Calculated properties

Calculations on Cd3 Ge2 Se2 Te3 in R3m, rhombohedral with DD-RSH-CAM with spin-orbit coupling yield a calculated DD-RSH-CAM minimum direct gap minus fundamental gap of 0.17 eV.
With r2SCAN with the gap of HSE06, with independent particles, we obtain for F2 Na2 S2 Sn1 in R-3m, rhombohedral an optical constant k of the film at 193 nm of 1.44 and a Re(ñ) of the film at 193 nm of 2.43.
With r2SCAN+U, we obtain for Bi17 O33 W3 in P1, triclinic an atomic volume of 16.1 Å³ per atom.
With DFT (r2SCAN), we obtain for the B2 Mo2 Ta5 W2(101) surface in Cmmm, orthorhombic a work function φ of 4.70 eV.
Calculations on Ge2 Ir3 Te1 in Pnma, orthorhombic with r2SCAN+rVV10 yield a net spin moment of 0.00 Bohr magnetons per atom.
With G0W0@r2SCAN, we obtain for B3 Hf2 in Cmcm, orthorhombic (start: r²SCAN) an inelastic lifetime τ of 2 eV electrons in the G0W0 approximation of 14.6 fs, an electron inelastic mean free path λ at 2 eV in the G0W0 approximation of 10.2 nm, an inelastic lifetime τ of 2 eV holes in the G0W0 approximation of 8.9 fs, an inelastic mean free path (IMFP) of 2 eV holes from G₀W₀ of 2.9 nm and an electron inelastic mean free path λ at 5 eV in the G0W0 approximation of 2.2 nm.
With DFT (r2SCAN), we obtain for La4Be5B11O27F in P1 a net spin moment of 0.00 Bohr magnetons per atom.
With DFT (r2SCAN), we obtain for Hf1 N1 O13 Sc3 Si4 in C2/m, monoclinic a shear modulus μ of 81 GPa and a Young's modulus of elasticity of 211 GPa.
Calculations on the (111) surface of CsAgGe2Cl6 in Pa-3 with DFT (r2SCAN) yield a γ_surf of 0.11 J/m².
With rev-vdW-DF2, we obtain for SiP2S in Pmmn a heat of formation of -0.23 eV per atom.
Calculations on Ga1 Pb2 Rh3 in P6/mmm, hexagonal with DFT (r2SCAN) yield an atomic volume of 19.8 Å³ per atom.
Calculations on the Au3 Gd1 O6(11-3) surface in C2/c, monoclinic with DFT (r2SCAN) (remark: may be polar) yield a γ_surf of 1.14 J/m².
With the Boltzmann equation for a metal (on r2SCAN's electron-phonon coupling, with PBEsol's spin-orbit correction), we obtain for TaNbZn4Ga2 in P4/mmm (spin-orbit: if heavy) an intrinsic (phonon-limited) resistivity ρ at room temperature of 7.33 uOhm cm, a ρ_ph(300 K) along the best-conducting direction (r2SCAN, SOC-corrected where applicable) of 7.04 uOhm cm, a ρ_max/ρ_min over directions (r2SCAN, SOC-corrected where applicable) of 1.14, a conduction-electron mean free path at room temperature calculated with r2SCAN plus any correction for spin-orbit interaction of 24.4 nm, an electron Drude lifetime τ_D at room temperature from r2SCAN, with spin–orbit correction if any of 25.6 fs and a ρ(300 K) for 8 nm × 8 nm wire (r2SCAN, SOC-corrected where applicable) of 28.0 uOhm cm.
Calculations on B8 Hf3 Sc1 in P6/mmm, hexagonal with DFT (r2SCAN) yield a net spin moment of 0.00 Bohr magnetons per atom.
With DFT (r2SCAN), we obtain for Al2 N3 Sc1 in Cmc2_1, orthorhombic a theoretical density of 3.39 g/cm3, an energy above the convex hull of competing phases of 119 meV atom⁻¹ and an energy of cohesion of 5.96 eV per atom.
Calculations on In2 Rb2 S3 Te1 in Fmm2, orthorhombic with r2SCAN+rVV10 yield a net spin moment of 0.00 Bohr magnetons per atom.
Calculations on Ag1 Al1 Zn2 in Pmm2, orthorhombic with G0W0@r2SCAN yield an inelastic lifetime τ of 2 eV electrons in the G0W0 approximation of 13.9 fs, an electron inelastic mean free path λ at 2 eV in the G0W0 approximation of 19.7 nm, an electron inelastic mean free path λ at 5 eV in the G0W0 approximation of 3.9 nm, an inelastic lifetime τ of 2 eV holes in the G0W0 approximation of 14.5 fs and an inelastic mean free path (IMFP) of 2 eV holes from G₀W₀ of 16.9 nm.
With Boltzmann equation in PET-MAD, on a structure that the potential relaxed and DFT didn't, we obtain for RbMg4As3 in P4/mmm (temperature: 300) a κ_C/(κ_P + κ_C) at room temperature (phonon BTE, ML potential) of 5.04 %, a proportion of heat-carrying phonon scattering due to 4-phonon interactions at room temperature (Peierls-Boltzmann equation, machine-learning force field) of 9.3 %, a cutoff MFP giving half of the total lattice thermal conductivity at room temperature by the BTE with a machine-learned force field of 9.0 nm, a κ_ph(300 K) along a from Boltzmann transport with a machine-learned force field of 3.33 W/(m·K), a MLIP-based phonon thermal conductivity in the b direction at room temperature from Boltzmann transport theory of 3.33 W/(m·K) and a c-axis κ_lat at room temperature from Boltzmann transport with a machine-learned force field of 0.78 W/(m·K).
Calculations on NdHf3F15 in R3m with DFT (r2SCAN) yield an atomic volume of 13.9 Å³ per atom.
With DFT (r2SCAN), we obtain for C1 Hf1 N3 Ti2 V1 in P4/mmm, tetragonal a heat of formation of -1.55 eV per atom.
With DFT (r2SCAN), we obtain for the (211) surface of Be2SnGeP4 in I-4 (remark: may be polar) a γ_surf of 1.16 J/m².
Calculations on Al3 Ge1 N5 Zn1 in C222_1, orthorhombic with DFT (r2SCAN) yield an atomic volume of 10.8 Å³ per atom.
With r2SCAN+D4, we obtain for Cl1 F1 O1 Se1 in P2_1, monoclinic a calculated energy band gap of 3.89 eV.
With r2SCANh, we obtain for F3 Mg1 O3 Sn1 V1 in P2_1, monoclinic a calculated energy band gap of 2.23 eV.
Calculations on Ca2 O8 Ti3 in C2/m, monoclinic with PBE0 yield an atomic volume of 12.2 Å³ per atom.
Calculations on SnSe2 (tin diselenide) in P-3m1, trigonal with hybrid DFT (HSE06) yield an atomic volume of 29.3 Å³ per atom. As measured, it has a volume of 25.74 Å³/atom (diffraction).
Calculations on Al2 Hf1 Si1 in I4/mmm, tetragonal with DFT (r2SCAN) yield a current spin polarization (I_maj − I_min)/(I_maj + I_min) of 0.00 %, a smallest principal plasma frequency of 5.02 eV, an intraband plasma frequency maximised over crystal directions of 5.78 eV, a product of bulk resistivity and electron mean free path of 12.9 10⁻¹⁶ Ω m², a resistivity–mean free path product along the most favorable axis of 11.2 10⁻¹⁶ Ω m² and a highest ρλ among the transport axes of 14.0 10⁻¹⁶ Ω m².
Calculations on Li7 Nb8 O24 in P1, triclinic with DFT (r2SCAN) (remark: the magnetic order is undecided) yield a net spin moment of 0.03 Bohr magnetons per atom.
Calculations on Al1 Br3 Cl6 Hg4 Tl2 in P1, triclinic with HSEsol yield an ε_inf of 3.71, a lowest zone-centre optical mode frequency of 16 cm⁻¹ and an ω_max(Γ) with LO–TO splitting of 517 cm⁻¹.
Calculations on the (102) surface of TcF4 in I4/mmm with r2SCAN+rVV10 yield a γ_surf of 0.32 J/m².
Calculations on Cu1 O8 Ta3 in Ibam, orthorhombic with DFT (r2SCAN) yield a bulk modulus B_0 of 222 GPa.
With DFT (r2SCAN), we obtain for the S5 Zr4(101) surface in C2/m, monoclinic a work function φ of 3.36 eV.